Q: What does PBEsol give for the (11-20) surface of SnSiGe2 (R3m) (6.2 Å film, hydrogen-capped)?
A: The E_vac − E_VBM is 4.68 eV.

Q: What does PBE+D3(BJ) give for a phosphorus-for-sulfur substitution (PS) (next to 3 Mo) in WMoS2Se2 (P3m1) (-1.5% biaxial strain in the (0001) plane, 1/8 doping)?
A: The cell length a is 3.165 Å, the length of lattice vector c is 12.28 Å, the average distance from the dopant site to its 3 nearest neighbors is 2.394 Å and the volume change per atom is -1.543 %.

Q: What does HSE06@PBE give for a neutral vacancy on the oxygen sublattice (VO) (site 2 of 3) in Mg3H4O5 (P-3m1) (periodic cell with 48 atoms)?
A: The theoretical max. energy gap near EF is 5.930 eV and the theoretical energy separation between the highest filled and lowest empty states is 5.930 eV.

Task: estimate the HSE06@PBE result for a (010) slab of HZO (Pc) (15.1 Å thin film).
Answer: theoretical band gap Eg 5.29 eV

Task: estimate the PBE result for a (001) slab of rutile chromium dioxide (7.2 Å thin film) (remark: doubtful: the average over energy may be far from the value at the Fermi level itself, and can even change the other way).
Answer: spin polarization ratio near the Fermi energy 96.39 %

Task: estimate the PBE result for the (010) surface of TaNb2N3 (Amm2) (7.4 Å film).
Answer: nearest-neighbor distance averaged over all atoms 2.148 Å, extent of the slab's atomic coordinates along the surface normal 5.751 Å and shortest interatomic distance 2.051 Å

Task: estimate the r²SCAN result for a neutral vacancy on the antimony sublattice (VSb) in a sheet of BiSbTe3 (20-atom simulation cell, with respect to the elemental phases) (remark: doubtful: it includes the strain energy of another functional's geometry).
Answer: defect formation enthalpy ΔHf 1.81 eV

Q: What does MACE-MPA-0 (machine-learned potential) give for PtNiGeSi (Pmn21)?
A: The Hill-averaged shear modulus GH is 55.79 GPa and the aggregate Young's modulus Y (VRH) is 149.0 GPa.

Q: What does PBE give for a sheet of SnPtTeSSe2 (remark: doubtful)?
A: The conduction band minimum below the vacuum level is 4.39 eV.

Task: estimate the r²SCAN result for a neutral N vacancy in NbMoN2 (P-6m2) (48-atom cell).
Answer: density of states N(E) averaged over approximately EF ± 0.4 eV 0.422 states/eV per atom

Task: estimate the PBEsol result for AlGaBN3 (Pm).
Answer: density ρ 4.559 g cm⁻³, nearest-neighbor distance averaged over all atoms 1.719 Å, mean bond length at the B site for 4-fold coordination 1.663 Å and mean bond length at the Ga site for 4-fold coordination 1.924 Å

Q: What does PBE0@PBE give for a (110) slab of HfSnS4 (I41/a) (6.6 Å thin film)?
A: The conduction band minimum below the vacuum level is 4.95 eV.

Task: estimate the AM05 result for the (110) surface of TiSnTe4 (Imma) (5.7 Å film).
Answer: E_vac − EF 4.75 eV

Q: What does r²SCAN give for InGaAl2O6 (R3)?
A: The cell volume per atom is 9.8 Å³ per atom.

Q: What does PBEsol give for an aluminum-for-silicon substitution (AlSi) (site 2 of 4) in SiGe (Cm) (substitution level 1/16)?
A: The theoretical max. energy gap near EF is 0.389 eV and the theoretical energy separation between the highest filled and lowest empty states is 0.000 eV.
When Si0.5Ge0.5 (alloy, amorphous) is measured, the optical gap is 1.45 eV (film, hydrogenated a-Si,Ge:H, about 50 at.% Ge, glow discharge, Tauc plot).

Q: What does PBE give for Ir2PtNiSi4 (Pm)?
A: The density of states N(E) averaged over approximately EF ± 0.4 eV is 0.240 states/eV per atom.

Q: What does LDA give for CoNiSi4 (R-3m)?
A: The density of states N(E) averaged over approximately EF ± 0.4 eV is 0.189 states/eV per atom.

Task: estimate the SevenNet-0 (machine-learned potential) result for a (001) slab of Al4GeO8 (C2/m) (22.8 Å thin film).
Answer: γ_surf 1.33 J/m^2

Q: What does SCAN give for Sb substituting for Nb in TaNbC2 (P-3m1) (25% Sb)?
A: The density of states N(E) averaged over approximately EF ± 0.4 eV is 0.338 states/eV per atom.

Task: estimate the r²SCAN result for a (11-20) slab of Al2SbP (R3m) (4.1 Å thin film).
Answer: E_vac − E_VBM 5.79 eV

Q: What does LAK give for a neutral vacancy on the aluminum sublattice (VAl) (site 3 of 3) in InAl2P3 (Pmm2) (24-atom simulation cell, with respect to the elemental phases) (remark: doubtful: it includes the strain energy of another functional's geometry)?
A: The defect formation enthalpy ΔHf is 5.47 eV.

Task: estimate the PBEsol+D3(BJ) result for a neutral vacancy on the tellurium sublattice (VTe) (site 2 of 2) in indium monotelluride (P-6m2) (periodic cell with 32 atoms).
Answer: theoretical energy separation between the highest filled and lowest empty states 0.000 eV

Q: What does PBE+D3 give for a (101) slab of KAlTe2 (I4/mcm) (5.3 Å thin film)?
A: The conduction band minimum below the vacuum level is 2.25 eV.

Task: estimate the PBEsol result for Ba2CuScO4 (P4/mmm).
Answer: cell length a 4.110 Å and length of lattice vector c 7.940 Å

Q: What does MS2 give for a (11-20) slab of GaAlP2 (R3m) (7.7 Å thin film) (remark: doubtful: it includes the strain energy of another functional's geometry)?
A: The γ_surf is 0.97 J/m^2.

Task: estimate the r²SCAN result for the (010) surface of InGa2P2As (Cm) (4.0 Å film).
Answer: E_vac − E_VBM 5.63 eV

Q: What does LDA give for a fluorine-for-oxygen substitution (F_O) (next to 2 Nb and 1 W) in Nb2WVO8 (P2/m) (substitution level 1/16)?
A: The density of states N(E) averaged over approximately EF ± 0.4 eV is 0.508 states/eV per atom, the spin polarization ratio near the Fermi energy is 17.86 %, the total spin magnetic moment of the cell is 1.461 μ_B and the highest spin moment of any atom is 0.563 μ_B.

Q: What does r²SCAN give for a lanthanum-for-actinium substitution (LaAc) in actinium nitride (P63mc) (substitution level 1/18)?
A: The substitutional energy is -0.39 eV.

Task: estimate the PBE result for a (11-20) slab of Ga3AlP3As (R3m) (3.9 Å thin film).
Answer: E_vac − E_VBM 5.49 eV

Q: What does PBEsol give for a (010) slab of GaPN2O (Cm) (17.6 Å thin film)?
A: The E_vac − E_VBM is 7.21 eV.

Q: What does PBE+D3(BJ) give for Mg3CdO4 (P-43m)?
A: The formation energy per atom is -2.27 eV/atom.

Task: estimate the PBEsol result for β-tin.
Answer: cell volume per atom 26.7 Å³ per atom
Measurements on it find a volume of 27.05 Å³/atom (diffraction).